Calculated properties

Calculations on monoclinic W2S3Se (No. 10) with rev-vdW-DF2 yield a lattice constant a of 5.541 Å, a lattice constant b of 3.203 Å, a lattice constant c of 12.61 Å, a density of 8.058 g/cm³, a mean distance to the nearest neighbour of 2.435 Å and a β of the conventional cell of 90.49 °.
Calculations on tetragonal ZrGeTe (100) (No. 129) (3.8 Å film) with PBE yield a mean distance to the nearest neighbour of 2.741 Å, a distance between the film's outermost nuclei of 3.599 Å and a shortest distance between two atoms of 2.497 Å.
With PET-OMat-S (machine-learned potential), we obtain for monoclinic Ru2Ni2Cu (No. 12) an energy of formation of 0.14 eV per atom.
With PBE, we obtain for orthorhombic Fe2PtNi9 (No. 65) a calculated band gap of 0.00 eV.
With PBE, we obtain for a neutral phosphorus vacancy (VP) (site 1 of 4) in rhombohedral Al5P4As (No. 160) (30-atom cell) a mean outward shift of the defect site's first shell of neighbours of -0.220 Å and a largest shift of a host atom of 0.466 Å.
Calculations on the (100) surface of Fe2GeSi (P21) (9.1 Å film) with PBE yield a surface energy of 1.55 J/m².
With PBE, we obtain for a neutral Cu interstitial in HfZr3O8 (Pmm2) (24-atom cell) a calculated widest gap near the Fermi level of 2.301 eV and a calculated gap between filled and empty levels of 0.205 eV.
Calculations on the (10-10) surface of NiAs-type MnSb (P63/mmc) (14.2 Å film) with PBE yield a density of states within about 0.2 eV of the Fermi level of 0.581 states/eV per atom, a spin polarisation near the Fermi level of 7.48 % and a largest spin moment on one atom of 3.422 μB.
With LDA, we obtain for a neutral selenium vacancy (VSe) in hexagonal WMoS2Se2 (No. 187) (24-atom cell, from the pure elements) (remark: doubtful: it includes the strain energy of another functional's geometry) a defect formation energy of 2.94 eV.
With r2SCAN, we obtain for a neutral titanium vacancy (VTi) in trigonal Hf2TiCN2 (No. 156) (24-atom cell, from the pure elements) a defect formation energy of 4.44 eV.
Calculations on Au substituting for Pt in Ir3Pt (Pmmn) (12.5% Au) with PBEsol yield a density of states within about 0.4 eV of the Fermi level of 1.085 states/eV per atom.
Calculations on monoclinic Al2PAs (No. 8) (under -3.6% of biaxial strain in the (11-20) plane ({110} on the underlying cubic axes)) with PBEsol yield a calculated widest gap near the Fermi level of 0.662 eV and a calculated gap between filled and empty levels of 0.662 eV.
Calculations on trigonal In5GaN6 (No. 157) with WC yield a calculated band gap of 0.00 eV.
Calculations on an atomically thin sheet of monoclinic Sn3SSe5 (No. 8) (2 layers) with PBE+D3(BJ) yield a hole mass (harmonic mean over directions) of 0.386 m_e.
Calculations on a neutral hafnium vacancy (VHf) (next to 1 S and 5 Se) in a sheet of HfSSe (27-atom cell, from the pure elements) with LDA yield a defect formation energy of 6.00 eV.
Calculations on a rhodium atom occupying an iridium lattice site (RhIr) in skutterudite IrSb3 (1 in 8) with r2SCAN yield a calculated widest gap near the Fermi level of 0.226 eV and a calculated gap between filled and empty levels of 0.226 eV.
With PBEsol, we obtain for the (010) surface of CaBi2 (Cmcm) (8.4 Å film) (remark: doubtful) a density of states within about 0.2 eV of the Fermi level of 0.283 states/eV per atom.
With PBEsol, we obtain for monoclinic Ru2PtNi (010) (No. 8) (4.0 Å film) a mean distance to the nearest neighbour of 2.470 Å, a distance between the film's outermost nuclei of 2.653 Å and a shortest distance between two atoms of 2.362 Å.
With MACE-MPA-0 (machine-learned potential), we obtain for ilmenite-type CdSnO3 (0001) (15.0 Å film) a surface energy of 0.63 J/m².
With WC, we obtain for tetragonal LaVO4 (I41/amd) a volume of 15.1 Å³ per atom. Measurements on LaVO4 (P21/c) find a volume of 13.91 Å³/atom (diffraction).
With PBEsol, we obtain for a carbon atom occupying a nitrogen lattice site (CN) in monoclinic Ca2AuN (No. 11) (1 in 8) (remark: doubtful) a substitution energy of 3.82 eV.
Calculations on the (100) surface of TiTaSiGe (Pmn21) (5.2 Å film) with PET-OMat-S (machine-learned potential) yield a surface energy of 1.57 J/m².
With PBEsol, we obtain for tetragonal Ir3Rh (100) (No. 139) (5.7 Å film) a mean distance to the nearest neighbour of 2.631 Å, a distance between the film's outermost nuclei of 3.701 Å and a shortest distance between two atoms of 2.616 Å.
With LDA, we obtain for hexagonal diamond Si (11-20) (5.7 Å film, hydrogen-capped) a distance between the film's outermost nuclei other than H of 3.776 Å and a shortest distance between two atoms other than H of 2.329 Å.
With MACE-MPA-0 (machine-learned potential), we obtain for O substituting for N (next to 4 Hf and 2 Ti) in Hf2ZrTiN4 (Pmmm) (1 in 16) a substitution energy of -1.42 eV.
With PBEsol, we obtain for TiW6 (C2/m) an energy of formation of -0.07 eV per atom.
With PBE, we obtain for trigonal In2NP (11-20) (No. 156) (5.8 Å film) an ionization potential of 5.18 eV.
Calculations on a cobalt atom occupying a manganese lattice site (CoMn) in orthorhombic MnPd2 (No. 62) (1 in 8) with PET-OMat-S (machine-learned potential) yield a substitution energy of 1.08 eV.
Calculations on triclinic Ge2SeS3 (No. 1) with HSE06 (remark: doubtful: it includes the strain energy of another functional's geometry) yield an energy of mixing from GeSe2 and GeS2 in the Fdd2 structure of 8.013 meV/atom.
Calculations on δ-AuSn with PBEsol+D3(BJ) yield a calculated band gap of 0.00 eV. As measured, AuSn (P63/mmc) has a band gap of 0 eV (B8_1, a metal, no gap).
Calculations on trigonal YScInN3 (11-20) (No. 156) (8.3 Å film) with r2SCAN yield an electron affinity of 2.54 eV.
With LDA, we obtain for orthorhombic RhIrO4 (No. 65) a density of states within about 0.4 eV of the Fermi level of 0.467 states/eV per atom.